{"formula": "Ga2Te5", "sg": "I4/m", "xc": "HSE06", "calculated largest gap near EF [eV]": 1.658, "calculated energy gap between occupied and unoccupied states [eV]": 1.658, "observed": "Ga2Te5 (I4/m): smallest direct gap = 1.36 eV (film, optical absorption corrected for scattering)"}